Simulation summary

ZrScP4 [P6/mmm, no. 191]
functional: PET-OMAD-S (machine-learned potential)
atomic volume: 16 Å3/atom

Y4GaInN6 [C2/m, no. 12]
functional: HSE
atomic volume: 13 Å3/atom

Na2SrSnSe4 [I-42m, no. 121]
functional: WC
atomic volume: 29 Å3/atom

Cu3AgNb4O12 [P1, no. 1], at 5 GPa
functional: PET-OMat-S (machine-learned potential)
atomic volume: 11 Å3/atom

sulfur [I4/mmm, no. 139], at 3 GPa
functional: HSE06+D3(BJ)
atomic volume: 19 Å3/atom
lab value: S (Fddd) at ambient pressure: volume = 25.78 Å³/atom (diffraction)

Ti3NbRu3Co [Amm2]
functional: r²SCAN
atomic volume: 15 Å3/atom

Rh8Co [I4/mmm, no. 139], at 2 GPa
functional: GGA-PBEsol
atomic volume: 13 Å3/atom

Mg2Ni2Ga3 [C2/m, no. 12]
functional: r²SCAN
atomic volume: 15 Å3/atom

Nb6MoPd [Cmmm]
functional: MACE-MPA-0 (machine-learned potential)
atomic volume: 17 Å3/atom

KNaSr2Cl6 [R3, no. 146], -1.6% biaxial strain in the (10-10) plane
functional: GGA-PBEsol
atomic volume: 30 Å3/atom

MnRu4Ge3 [I4/mmm, no. 139]
functional: GGA-PBEsol
atomic volume: 13 Å3/atom

CaYCu2Sn2 [P-3m1, no. 164]
functional: GGA-PBEsol
atomic volume: 22 Å3/atom

Mn3SnGe2 [P6/mmm, no. 191]
functional: SevenNet-0 (machine-learned potential)
atomic volume: 16 Å3/atom

Al3B3P4As2 [P3m1, no. 156]
functional: HISS
atomic volume: 16 Å3/atom

K2Cu2TiSe4 [C222]
functional: SevenNet-l3i5+D3(BJ) (machine-learned potential)
atomic volume: 23 Å3/atom

SnSb [Pmna]
functional: HSE
atomic volume: 28 Å3/atom
lab value: SnSb (Fm-3m): volume = 28.79 Å³/atom (diffraction)

C4H10N2Se4 [P2_1/c, no. 14]
functional: r2SCAN+D3(BJ)
atomic volume: 12 Å3/atom

Sr3CaO [Pm-3m, no. 221]
functional: vdW-DF2
atomic volume: 34 Å3/atom

Sn2PbTe3 [C2/c, no. 15]
functional: r²SCAN
atomic volume: 33 Å3/atom

HfPtS3Te [P3m1, no. 156]
functional: r2SCAN+rVV10
atomic volume: 23 Å3/atom

KAuCdS2 [P2/c, no. 13]
functional: GGA-PBEsol
atomic volume: 25 Å3/atom

Ag3AuS6 [P1, no. 1]
functional: GGA-PBEsol
atomic volume: 20 Å3/atom

Al2Ga2N2PAs [Amm2, no. 38], Amm2 order with 67% unlike pairs
functional: GGA-PBEsol
atomic volume: 16 Å3/atom

BeCd3Se2Te2 [Pmm2, no. 25]
functional: PET-MAD-S 1.6 (machine-learned potential)
atomic volume: 29 Å3/atom

MnFe4Co3 [Pmm2, no. 25]
functional: HSE
remark: doubtful: it relaxed to a cell whose proportions differ from the given one's by over 8%
atomic volume: 12 Å3/atom

Cs3SO4Br [P-43m]
functional: r2SCAN+rVV10
atomic volume: 30 Å3/atom

TaCu2 [Fd-3m, no. 227], +1.6% biaxial strain in the (110) plane
functional: MACE-MPA-0 (machine-learned potential)
atomic volume: 14 Å3/atom

TaW5Cr [Fmm2, no. 42]
functional: HSE
atomic volume: 15 Å3/atom

MgZnGa [P6_3/mmc, no. 194]
functional: r²SCAN
atomic volume: 17 Å3/atom

BaNb5O8 [P4/m, no. 83], -0.75% biaxial strain in the (001) plane
functional: PET-OMAD-S (machine-learned potential)
atomic volume: 13 Å3/atom

BeZn3Te4 [I-42m]
functional: PET-OMAD-S+D3(BJ) (machine-learned potential)
atomic volume: 25 Å3/atom

Ti6PdIn [Pm-3, no. 200], at 1.5 GPa
functional: r2SCAN+SOC
atomic volume: 17 Å3/atom